Within r2SCAN+rVV10, MoSnTe<sub>4</sub> (Pmmn) is found to have a lowest Γ-point phonon frequency excluding acoustic modes (imaginary reported as negative) of 26.68 1/cm. Within WC, GaInSc<sub>2</sub>N<sub>4</sub> (R3m) is found to have a calculated direct band gap of 1.363 eV. Rb2SiCl6 (Fm-3m) was studied in N12, where its atomic volume equals 27.7 Å3/atom. La2GaSi3 (Pmm2) was studied in r²SCAN, where its ρ<sub>calc</sub> equals 5.403 g cm⁻³, its average distance from each atom to its closest neighbor equals 2.645 Å, its lattice parameter along the a axis equals 4.208 Å, its cell length b equals 4.454 Å, its cell parameter along the c axis equals 7.082 Å and its mean distance d<sub>avg</sub> of the 12 nearest atoms from the La site equals 3.271 Å. Within r²SCAN, HgBe3S2Se2 (Pmm2) (-1.6% biaxial strain in the (001) plane) is found to have a maximum distance from Se to its first-shell neighbors of 2.234 Å and a lattice strain Δd/d<sub>0</sub> of the (001) planes of 1.401 %. GaCd<sub>2</sub>NaSe<sub>4</sub> (I-4) was studied in r²SCAN, where its calculated direct band gap equals 1.469 eV. Within MACE-MPA-0 (machine-learned potential), HInSe<sub>2</sub> (R3m) is found to have an elastic modulus C<sub>11</sub> of 48.92 GPa, an elastic modulus C<sub>12</sub> of 35.73 GPa, an elastic modulus C<sub>13</sub> of 6.10 GPa, an elastic modulus C<sub>33</sub> of 43.63 GPa and an elastic modulus C<sub>44</sub> of -1.45 GPa. ZnNb<sub>4</sub>C<sub>2</sub>S (P-6m2) was studied in PBEsol, where its atomic volume equals 13.8 Å3/atom. Within PET-OMAD-S (machine-learned potential), HfZr2Ti3Nb3Ga3 (Cmm2) is found to have a G<sub>VRH</sub> of 27.40 GPa, a Young's modulus E in the Hill approximation of 76.17 GPa, a highest Γ-point phonon frequency of the simulation cell of 240.9 1/cm, a mixing enthalpy with respect to P4mm HfTiNbGa and P4mm ZrTiNbGa of 0.041 meV/atom, a Voigt-Reuss-Hill Poisson ratio ν<sub>VRH</sub> of 0.390 and a longitudinal sound velocity v<sub>l</sub> (polycrystalline) of 4.398 km/s. Within PBEsol, Sr2PdH4 (I4/mmm) is found to have a bulk modulus B<sub>0</sub> of 42 GPa. Experiment gives Ti2Sn (P63/mmc) at ambient pressure a volume of 17.81 Å³/atom (diffraction). Within PET-MAD-S 1.6 (machine-learned potential), Ti2Sn (P63/mmc) (at 8 GPa) is found to have an atomic volume of 17.1 Å3/atom. InSc<sub>3</sub>Sr<sub>2</sub>O<sub>8</sub> (Cm) (+2.25% (100) biaxial strain, out-of-plane dimension fixed) was studied in PBEsol, where its lowest Γ-point phonon frequency excluding acoustic modes (imaginary reported as negative) equals 69.08 1/cm. Within HSE06, Be4Zn3CdSe8 (P1) (remark: doubtful: it includes the strain energy of another functional's geometry) is found to have a mixing enthalpy with respect to Pna21 BeZnSe<sub>2</sub> and Pna21 BeCdSe<sub>2</sub> of 5.693 meV/atom. Within MS-PBEl, HgCu<sub>2</sub>GeTe<sub>2</sub>SSe (Cm) is found to have an average DOS within approximately ±0.2 eV of the Fermi level of 0.070 states/eV per atom. Within PBEsol+DMFT, ZrTi<sub>2</sub>S<sub>5</sub>Se (P3m1) is found to have a calculated energy gap of 0.00 eV. Within HSE06, B<sub>3</sub>N<sub>2</sub>P (I-4m2) (external pressure of 10 GPa) is found to have a calculated energy gap of 2.31 eV.